Na2PaGeSe4 (P2/m); r2SCAN+rVV10; average volume per atom 25.3 Å^3/atom
orthorhombic intermetallic Cr2FeNi (Cmm2); r2SCAN; average volume per atom 12.1 Å^3/atom
tetragonal lanthanum gallium germanide La5GaGe2 (I4/mcm); r2SCAN; average volume per atom 29.4 Å^3/atom
rhombohedral K2CoTe3O12 (R-3m); r2SCAN; average volume per atom 13.7 Å^3/atom
rhombohedral intermetallic Ba2MgIr (R3m); r2SCAN+rVV10; average volume per atom 38.2 Å^3/atom
tetragonal potassium copper palladium fluoride K4Cu3PdF12 (P42/mmc); r2SCAN+U; average volume per atom 13.8 Å^3/atom
monoclinic rubidium silver copper chloride Rb3Ag2CuCl8 (C2/m); r2SCAN+rVV10; average volume per atom 27.6 Å^3/atom
delafossite CuFeO2 (R-3m); HSE06+D3; average volume per atom 11.2 Å^3/atom [experimental value: volume 11.41 Å³/atom (diffraction)]
monoclinic Ba6AuP2I3 (C2/m); r2SCAN+rVV10; average volume per atom 40.2 Å^3/atom
orthorhombic uranium ruthenium silicide URuSi (Pnma); r2SCAN; average volume per atom 17.7 Å^3/atom
rock-salt NbC; B3LYP; average volume per atom 11.4 Å^3/atom [experimental value: volume 11.16 Å³/atom (diffraction)]
monoclinic intermetallic Ca8AuZn2 (C2/m); r2SCAN; average volume per atom 31.4 Å^3/atom
La4SbAs2 (Cmcm); r2SCAN+rVV10; average volume per atom 32.4 Å^3/atom
cubic barium ruthenium oxide Ba2Ru3O9 (I23); r2SCAN; average volume per atom 14.8 Å^3/atom
monoclinic cesium vanadium sulfide CsV4S8 (C2); r2SCAN; average volume per atom 25.9 Å^3/atom
orthorhombic Sr4AsSe2 (Cmcm); r2SCAN+rVV10; average volume per atom 32.9 Å^3/atom
Rb2CaPd3F12 (P-1); r2SCAN; average volume per atom 16.5 Å^3/atom
orthorhombic intermetallic YMn3Ni2 (Amm2); r2SCAN; average volume per atom 15.7 Å^3/atom
monoclinic NiAs2O (C2/m); r2SCAN; average volume per atom 16.8 Å^3/atom
LuTa6Cl18 (R-3); r2SCAN+rVV10; average volume per atom 24.5 Å^3/atom
Ba7TeSe5 (Cmcm); r2SCAN+rVV10; average volume per atom 38.4 Å^3/atom
Ba5NbN4F2 (Amm2); r2SCAN; average volume per atom 21.8 Å^3/atom
monoclinic cobalt chromium sulfide Co3CrS4 (Cm); r2SCAN; average volume per atom 18.2 Å^3/atom
LaCeCu2O2S2 (P4mm); r2SCAN; average volume per atom 16.7 Å^3/atom
CsPbTa6Cl18 (P-31c); r2SCAN; average volume per atom 25.5 Å^3/atom [experimental value: volume 24.67 Å³/atom (diffraction)]
tetragonal francium cobalt chloride Fr2CoCl5 (I4mm); r2SCAN+U+rVV10; average volume per atom 33.6 Å^3/atom
tetragonal rubidium europium titanium oxide RbEuTiO4 (P4/nmm); r2SCAN; average volume per atom 14.3 Å^3/atom
CsTeF6 (R-3m); r2SCAN; average volume per atom 19.5 Å^3/atom
monoclinic Bi5Ge2O12 (C2/m); r2SCAN; average volume per atom 13.9 Å^3/atom